Simulation summary

Task: estimate the DFT (PBEsol) result for Sb2Ga2P3As in P3m1.
Answer: volume 24.4 Å³ per atom

Q: What does AM05 give for tetragonal MgLa2CoCd in No. 123?
A: The volume is 26.2 Å³ per atom.

Q: What does MACE-MPA-0 (machine-learned potential) give for hexagonal RbLaS2 in No. 194?
A: The volume is 31.4 Å³ per atom.
When RbLaS2 (R-3m) is measured, the volume is 30.54 Å³/atom (293 K, diffraction).

Task: estimate the r2SCAN meta-GGA result for orthorhombic Sc2LiAgS4 in No. 46.
Answer: volume 18.8 Å³ per atom

Task: estimate the DFT (PBEsol) result for orthorhombic InGa3As2Sb2 in No. 25.
Answer: volume 27.0 Å³ per atom

Q: What does DFT-LDA give for hexagonal Ni3Fe in No. 194?
A: The volume is 10.2 Å³ per atom.
Experimentally, Ni3Fe (Pm-3m) has a volume of 11.14 Å³/atom (diffraction).

Q: What does r2SCAN meta-GGA give for KGaSiS4 in I-4 (I-4 order with 33% unlike pairs)?
A: The volume is 25.8 Å³ per atom.

Q: What does PET-OMat-S (machine-learned potential) give for tetragonal BaCeCo2O6 in No. 123 (at 4 gigapascals)?
A: The volume is 11.2 Å³ per atom.